{"formula": "cubic perovskite cesium calcium chloride", "xc": "HSE06", "calculated Eg [eV]": 6.86}
{"formula": "magnesium gallium selenide", "sg": "Pc, monoclinic", "xc": "HSE06", "calculated Eg [eV]": 2.94, "observed": "MgGa2Se4 (defect chalcopyrite-like, tetragonal, I-4): band gap = 2.96 eV (powder, 300 K, UV-Vis-NIR diffuse reflectance)"}
{"formula": "Ca(H₂SO₄)(SO₄)·H₂O", "sg": "P1̄, triclinic", "xc": "evGW0", "calculated Eg [eV]": 10.06}
{"formula": "MgP2O6", "sg": "C222", "xc": "HSE06", "calculated Eg [eV]": 6.97}
{"formula": "CuBiS₂", "sg": "Pnma, orthorhombic", "xc": "HSE06", "calculated Eg [eV]": 1.33, "observed": "band gap = 1.65 eV (approximate value)"}
{"formula": "BiNaO₂", "sg": "C2/c, monoclinic", "xc": "an optimally tuned hybrid with spin-orbit coupling", "calculated Eg [eV]": 2.47}
{"formula": "Cu₂BH₃S₄", "sg": "Cm, monoclinic", "xc": "HSEsol", "calculated Eg [eV]": 3.22}
{"formula": "AuAgCs₂F₈", "sg": "Fmmm, orthorhombic", "xc": "HSE06", "calculated Eg [eV]": 3.50}
{"formula": "Ru₂HoSi₂", "sg": "I4/mmm, tetragonal", "xc": "r²SCAN", "remark": "4f levels left out", "calculated Eg [eV]": 0.00}
{"formula": "TaNa₃Se₄", "sg": "I4̄3m, cubic", "xc": "HSEsol", "calculated Eg [eV]": 2.37}
{"formula": "AlNaGe", "sg": "P4/nmm, tetragonal", "xc": "PBE", "calculated Eg [eV]": 0.00}
{"formula": "NaK₂Sb", "sg": "P6₃/mmc, hexagonal", "xc": "HSE06", "calculated Eg [eV]": 1.00}
{"formula": "Ag₂GeS₃", "sg": "Cc, monoclinic", "xc": "HSE06", "calculated Eg [eV]": 2.01, "observed": "Ag2GeS3 (Cmc21): optical gap = 2.04 eV (extrapolated as for an indirect gap, at an unstated temperature, by diffuse reflectance, on a polycrystalline sample)"}
{"formula": "HfHo₃N₄", "sg": "Pm3̄m, cubic", "xc": "r²SCAN", "remark": "4f levels left out", "calculated Eg [eV]": 0.00}
{"formula": "Sn₄AuCs₅", "sg": "I4̄, tetragonal", "case": "non-spin-polarized", "xc": "r²SCAN", "calculated Eg [eV]": 0.92}
{"formula": "RbClO₄He", "sg": "F4̄3m, cubic", "xc": "HSE06", "calculated Eg [eV]": 8.12}